Calculated properties

crystal & symmetry & system & theory & remark & result & expt. \\
\hline
V₂Ni₃ & Cmcm, #63 & - & HSE03 & - & near-Fermi-level density of states (DOS, window half-width ≈ 0.2 eV) 0.386 states/eV per atom; spin polarisation near the Fermi level 13.33 %; max. atomic spin moment ms 0.953 Bohr magnetons & - \\
Co₃CuSn₄ & P3m1, #156 & - & r2SCAN+rVV10 & doubtful & near-Fermi-level density of states (DOS, window half-width ≈ 0.2 eV) 0.649 states/eV per atom; spin polarisation near the Fermi level -33.69 % & - \\
ThBi & Pm3̄m, #221 & - & SOGGA11 & - & near-Fermi-level density of states (DOS, window half-width ≈ 0.2 eV) 0.991 states/eV per atom; mean carrier speed at the Fermi energy 3.984 10⁵ m/s; GH 24.71 GPa; Hill Young's modulus EH 67.32 GPa; c11 97.65 GPa; c12 73.31 GPa & - \\
PuCoC2 & Amm2 & +2.25% biaxial strain in the (001) plane, other dimensions held & vdW-DF2 & - & near-Fermi-level density of states (DOS, window half-width ≈ 0.2 eV) 1.479 states/eV per atom; mean carrier speed at the Fermi energy 0.850 10⁵ m/s; spin polarisation near the Fermi level 91.69 %; max. atomic spin moment ms 5.106 Bohr magnetons & - \\
TiGa₂ & Cmmm, #65 & +2.4% uniaxial strain along [010], other dimensions held & DFT-PBEsol & - & near-Fermi-level density of states (DOS, window half-width ≈ 0.2 eV) 0.438 states/eV per atom; E_strain 4.652 meV per atom; uniaxial tensile stress (negative in compression) 4.479 GPa & - \\
Ba₂NiPtRu₂Ge₄ & P4̄m2, #115 & +1.5% biaxial strain in the (001) plane & DFT-PBEsol & - & near-Fermi-level density of states (DOS, window half-width ≈ 0.2 eV) 0.466 states/eV per atom; direction-averaged in-plane stress σip (positive for tension) 1.595 GPa & - \\
PtCoCu6 & P4/mmm & - & DFT (LDA) & - & near-Fermi-level density of states (DOS, window half-width ≈ 0.2 eV) 0.798 states/eV per atom; spin polarisation near the Fermi level -58.10 %; max. atomic spin moment ms 1.297 Bohr magnetons & - \\
LaPdSn₂ & P4/nmm, #129 & - & LDA (VWN) & - & near-Fermi-level density of states (DOS, window half-width ≈ 0.2 eV) 0.681 states/eV per atom & - \\
Hf₂FeIr₃ & Cmmm, #65 & - & r2SCAN+rVV10 & - & near-Fermi-level density of states (DOS, window half-width ≈ 0.2 eV) 0.465 states/eV per atom; spin polarisation near the Fermi level -41.33 %; max. atomic spin moment ms 2.933 Bohr magnetons & - \\
RuPd₃Co₂Si₃ & Amm2, #38 & - & LAK & - & near-Fermi-level density of states (DOS, window half-width ≈ 0.2 eV) 0.342 states/eV per atom; spin polarisation near the Fermi level -18.48 %; max. atomic spin moment ms 1.644 Bohr magnetons & - \\
La₃Mn₂N₃P₂ & I4/mmm, #139 & - & DFT-r2SCAN & - & near-Fermi-level density of states (DOS, window half-width ≈ 0.2 eV) 0.129 states/eV per atom; spin polarisation near the Fermi level 39.66 %; max. atomic spin moment ms 1.974 Bohr magnetons & - \\
WAl & I4₁/amd, #141 & - & DFT-PBEsol & - & near-Fermi-level density of states (DOS, window half-width ≈ 0.2 eV) 0.451 states/eV per atom & - \\
B2 PtAl & - & - & DFT-HSE06 & - & near-Fermi-level density of states (DOS, window half-width ≈ 0.2 eV) 0.256 states/eV per atom; mean carrier speed at the Fermi energy 13.01 10⁵ m/s & - \\
Ir₇Sn & Fm3̄m, #225 & - & DFT-PBEsol & doubtful & near-Fermi-level density of states (DOS, window half-width ≈ 0.2 eV) 0.789 states/eV per atom; c44 211.8 GPa & - \\
ZrRu₅Si₄ & P4/mmm, #123 & - & DFT-PBEsol & - & near-Fermi-level density of states (DOS, window half-width ≈ 0.2 eV) 0.394 states/eV per atom & - \\
MnAu5 & Cmmm & - & DFT (LDA) & - & near-Fermi-level density of states (DOS, window half-width ≈ 0.2 eV) 0.422 states/eV per atom; spin polarisation near the Fermi level -26.01 %; max. atomic spin moment ms 3.929 Bohr magnetons & - \\
BaRu₂SiP & I4mm, #107 & -3% uniaxial strain along [001] & r2SCAN+SOC & - & near-Fermi-level density of states (DOS, window half-width ≈ 0.2 eV) 0.392 states/eV per atom; E_strain 3.309 meV per atom; uniaxial tensile stress (negative in compression) -1.886 GPa & - \\
Sc₃Pd & Cmcm, #63 & on the lattice of Sc3Ni & DFT-r2SCAN & - & near-Fermi-level density of states (DOS, window half-width ≈ 0.2 eV) 1.324 states/eV per atom & - \\
AlWTiHf₂N₅ & Imm2, #44 & +1% uniaxial strain along [010] & WC & - & near-Fermi-level density of states (DOS, window half-width ≈ 0.2 eV) 0.371 states/eV per atom & - \\
Hf₂Ti₄NiSb & Pm, #6 & +1.6% biaxial strain in the (100) plane, other dimensions held & DFT-r2SCAN & - & near-Fermi-level density of states (DOS, window half-width ≈ 0.2 eV) 0.953 states/eV per atom; E_strain 8.165 meV per atom; direction-averaged in-plane stress σip (positive for tension) 4.390 GPa & - \\
Mg₃GaSn₄ & Pmmm, #47 & -1% biaxial strain in the (001) plane & DFT-PBEsol & - & near-Fermi-level density of states (DOS, window half-width ≈ 0.2 eV) 0.434 states/eV per atom; E_strain 1.548 meV per atom; direction-averaged in-plane stress σip (positive for tension) -0.756 GPa & - \\
ZrTi₂V₆ & C2/m, #12 & on the lattice of ZrTi2Nb6 & SOGGA11 & doubtful: it relaxed to a cell whose proportions differ from the given one's by over 8% & near-Fermi-level density of states (DOS, window half-width ≈ 0.2 eV) 1.917 states/eV per atom & - \\
ZrTa₃C₄ & C2/m, #12 & - & rev-vdW-DF2 & - & near-Fermi-level density of states (DOS, window half-width ≈ 0.2 eV) 0.297 states/eV per atom & - \\
SrAsF & Cmcm, #63 & on the lattice of BaAsF & HSE12 & doubtful: the k-mesh, or the interpolation on it, may be too coarse & near-Fermi-level density of states (DOS, window half-width ≈ 0.2 eV) 0.159 states/eV per atom & - \\
γ′-Ni₃Al & Pm3̄m, #221 & -2% biaxial strain in the (001) plane & DFT-HSE06 & - & near-Fermi-level density of states (DOS, window half-width ≈ 0.2 eV) 0.220 states/eV per atom; spin polarisation near the Fermi level 9.97 %; max. atomic spin moment ms 0.576 Bohr magnetons & unstrained Ni3Al (cubic Cu3Au type (L1_2), Pm-3m): ordered moment 0.075 μB (for Ni, magnetisation) \\
In3B2SbAs4 & Imm2 & - & DFT (LDA) & - & near-Fermi-level density of states (DOS, window half-width ≈ 0.2 eV) 0.123 states/eV per atom & - \\
Cr₅Si & Cmmm, #65 & - & MN15-L & - & near-Fermi-level density of states (DOS, window half-width ≈ 0.2 eV) 0.403 states/eV per atom & - \\
VAu & P4/mmm & +1.5% uniaxial strain along [001] & rSCAN & - & near-Fermi-level density of states (DOS, window half-width ≈ 0.2 eV) 1.174 states/eV per atom; mean carrier speed at the Fermi energy 3.582 10⁵ m/s & - \\
SnHg₃STe₃ & P3m1, #156 & on the lattice of SnCd3STe3 & WC & - & near-Fermi-level density of states (DOS, window half-width ≈ 0.2 eV) 0.061 states/eV per atom & - \\
Os₂B₃ & P6₃/mmc, #194 & - & r2SCAN+rVV10 & - & near-Fermi-level density of states (DOS, window half-width ≈ 0.2 eV) 0.165 states/eV per atom & - \\
AuSb₄ & I4₁/a, #88 & - & DFT (LDA) & - & near-Fermi-level density of states (DOS, window half-width ≈ 0.2 eV) 0.544 states/eV per atom & - \\
ikunolite (Bi₄S₃) & R3̄m, #166 & - & DFT (LDA) & - & near-Fermi-level density of states (DOS, window half-width ≈ 0.2 eV) 0.139 states/eV per atom & - \\